Computed values

Experiment gives ScCl3 (R-3) at ambient pressure a volume of 26.11 Å³/atom (293 K, diffraction). According to MACE-MPA-0+D3(BJ) (machine-learned potential), monoclinic ScCl₃ [C2/m] (under 2 GPa pressure) has an average volume per atom of 23 Å³ per atom.
According to DFT (PBEsol), Sn3CdS4 [Pm-3m] (-1.6% biaxial strain in the (001) plane) has an average volume per atom of 22 Å³ per atom.
According to PBE+U, monoclinic Mn₂Rb₄O₅ [C2/c] has an average volume per atom of 21 Å³ per atom.
At the DFT (PBEsol) level, monoclinic PdZr₃Si₃ [C2/m] (+1.5% (001) biaxial strain) shows an average volume per atom of 17 Å³ per atom.
According to r2SCAN meta-GGA, orthorhombic Al₂Ga₃InN₆ [C222] (-3% (001) biaxial strain) has an average volume per atom of 11 Å³ per atom.
According to HSE06 hybrid DFT, rhombohedral RhTlS₂ [R3m] has an average volume per atom of 20 Å³ per atom.
At the HSE06 hybrid DFT level, Y2RuZnC [P4/mmm] (+1% biaxial strain in the (100) plane) shows an average volume per atom of 19 Å³ per atom.
At the rVV10 level, triclinic C₄H₁₂F₄O₂S₂Pb₂ [P1̄] (under 4.5 GPa pressure) shows an average volume per atom of 10 Å³ per atom.
When CF4 (C2/c) at ambient pressure is measured, the volume is 13.28 Å³/atom (diffraction). At the rVV10 level, alpha-CF₄ [C2/c] (under 4 GPa pressure) shows an average volume per atom of 10 Å³ per atom.
According to PET-OMAD-S (machine-learned potential), rhombohedral Al₆Si₅ [R3̄c] (under 5 GPa pressure) has an average volume per atom of 18 Å³ per atom.
According to MACE-MPA-0 (machine-learned potential), SnPbCd6Se6Te2 [Pm] has an average volume per atom of 26 Å³ per atom.
At the r2SCAN meta-GGA level, orthorhombic In₅BSb₆ [C222] shows an average volume per atom of 32 Å³ per atom.